{"formula": "ordered NbAs0.125P0.875", "sg": "Cmm2", "xc": "HSE12s", "volume [Å³ per atom]": 16}
{"formula": "AuLa3N3", "sg": "P4/mmm", "xc": "DFT (PBEsol)", "bulk modulus [GPa]": 130}
{"formula": "ordered Zr0.5Ti0.5NbN2", "sg": "Pmmm", "xc": "DFT (PBEsol)", "formation energy [eV per atom]": -1.5}
{"formula": "RuIr5", "sg": "P4/mmm", "xc": "rSCAN", "density of states within about 0.2 eV of the Fermi level [states/eV per atom]": 0.909}
{"formula": "Cu4PtCoMg2", "sg": "I4/mmm", "xc": "DFT (PBEsol)", "remark": "not the ground state", "density of states within about 0.2 eV of the Fermi level [states/eV per atom]": 0.507, "spin polarisation near the Fermi level [%]": -57.22, "shear modulus (Hill average) [GPa]": 62.63, "Young's modulus (Hill average) [GPa]": 163.2, "elastic constant C11 [GPa]": 221.3, "elastic constant C12 [GPa]": 63.90}
{"formula": "RhAsS", "sg": "Pca21", "xc": "DFT (LDA)", "remark": "doubtful: it includes the strain energy of another functional's geometry", "formation energy [eV per atom]": -0.8}
{"formula": "Al2Ga3InSb6", "sg": "P3m1", "xc": "DFT (PBEsol)", "formation energy [eV per atom]": -0.1}
{"formula": "Fe2CuAl3", "sg": "P4/mmm", "case": "+0.75% uniaxial strain along [110]", "xc": "PET-OMat-S (machine-learned potential)", "energy relative to the unstrained cell [meV/atom]": 0.484, "uniaxial stress, positive in tension [GPa]": 1.734}
{"formula": "V3Cr", "sg": "P4/mmm", "xc": "WC", "density of states within about 0.2 eV of the Fermi level [states/eV per atom]": 1.416, "mean Fermi velocity [10⁵ m/s]": 3.777}
{"formula": "indium tantalate (InTaO4)", "sg": "C2/m", "case": "+0.75% strain applied along the [010] axis", "xc": "RS-DDH", "calculated band gap [eV]": 6.0}
{"formula": "Al2InNP2", "sg": "P3m1", "xc": "PET-OMat-S (machine-learned potential)", "remark": "without LO-TO splitting", "highest zone-center phonon [cm⁻¹]": 670}
{"formula": "InGa5As6", "sg": "R3", "xc": "DFT (PBEsol)", "lowest optical phonon at the zone centre (negative if imaginary) [cm⁻¹]": 49.40}
{"formula": "MoSbF6", "sg": "R-3", "xc": "rev-vdW-DF2+U", "largest spin moment on one atom [μB]": 2.532}
{"formula": "dinickel germanide (Ni2Ge)", "sg": "P63/mmc", "case": "+1% (11-20) biaxial strain", "xc": "vdW-DF3-opt1", "calculated band gap [eV]": 0.0}
{"formula": "Al2BPAs2", "sg": "P3m1", "case": "+0.5% (0001) biaxial strain", "xc": "HSE12s", "calculated band gap [eV]": 1.1}
{"formula": "Zr2TiS3H3Br3", "sg": "Cm", "xc": "PET-OMat-S+D3(BJ) (machine-learned potential)", "volume [Å³ per atom]": 17}
{"formula": "Mo2Ge", "sg": "I4/mcm", "xc": "DFT (PBEsol)", "volume [Å³ per atom]": 15}
{"formula": "SnBaLi2Te2Se2", "sg": "Fmm2", "case": "at the lattice parameters of Li2SrSnTe2Se2", "xc": "N12-SX", "calculated band gap [eV]": 1.8}
{"formula": "rutile tin dioxide", "case": "-0.75% (100) biaxial strain", "xc": "DFT (r2SCAN)", "energy relative to the unstrained cell [meV/atom]": 1.226, "mean in-plane stress, positive in tension [GPa]": -2.171}
{"formula": "AuNa2KSe2", "sg": "Pnnm", "xc": "SevenNet-l3i5 (machine-learned potential)", "lowest optical phonon at the zone centre (negative if imaginary) [cm⁻¹]": 31.87}
{"formula": "Li2RbAs", "sg": "R-3m", "xc": "PET-MAD-S 1.6 (machine-learned potential)", "volume [Å³ per atom]": 25}
{"formula": "AgIn2NiSb2", "sg": "F222", "xc": "hybrid DFT (HSE06)", "density of states within about 0.4 eV of the Fermi level [states/eV per atom]": 0.381}
{"formula": "ordered Si0.5Sn0.5", "sg": "Pmma", "case": "+3.6% (001) biaxial strain", "xc": "GFN1-xTB (tight binding)", "energy relative to the unstrained cell [meV/atom]": 16.18, "mean in-plane stress, positive in tension [GPa]": 2.607}
{"formula": "RbPbI3", "sg": "I4/mcm", "xc": "DFT (r2SCAN)", "formation energy [eV per atom]": -1.3}
{"formula": "ordered Ta0.5Nb0.5W5", "sg": "P-1", "xc": "DFT (PBEsol)", "density of states within about 0.4 eV of the Fermi level [states/eV per atom]": 0.405}
{"formula": "MgK2C2O6", "sg": "R-3m", "xc": "DFT (r2SCAN)", "density [g/cm³]": 2.811, "mean distance to the nearest neighbour [Å]": 1.627, "lattice constant a [Å]": 5.157, "lattice constant c [Å]": 17.12, "mean distance from the K site to its 6 nearest neighbours [Å]": 2.731, "expt.": "density = 2.671 g/cm³ (single crystal), a = 5.154, c = 17.288 Å (single crystal, synchrotron single-crystal XRD)"}
{"formula": "AlTiAu2", "sg": "Fm-3m", "case": "at the lattice parameters of Zr2TiAl", "xc": "DFT (r2SCAN)", "remark": "without LO-TO splitting", "highest zone-center phonon [cm⁻¹]": 95}
{"formula": "PdNiTi4", "sg": "Cmmm", "xc": "RPA@r2SCAN", "formation energy [eV per atom]": -0.4}
{"formula": "Cd4MgBeS2Se4", "sg": "Cm", "xc": "DFT (r2SCAN)", "volume [Å³ per atom]": 25}
{"formula": "GaAgGe5", "sg": "P4/mmm", "xc": "DFT (PBEsol)", "calculated band gap [eV]": 0.0}
{"formula": "α-Sr2VO4", "sg": "I4/mmm", "xc": "mBEEF", "density of states within about 0.2 eV of the Fermi level [states/eV per atom]": 0.281, "spin polarisation near the Fermi level [%]": 99.64, "largest spin moment on one atom [μB]": 1.052}
{"formula": "Be2CaP2", "sg": "P-3m1", "xc": "HSEsol", "calculated smallest direct gap [eV]": 2.129}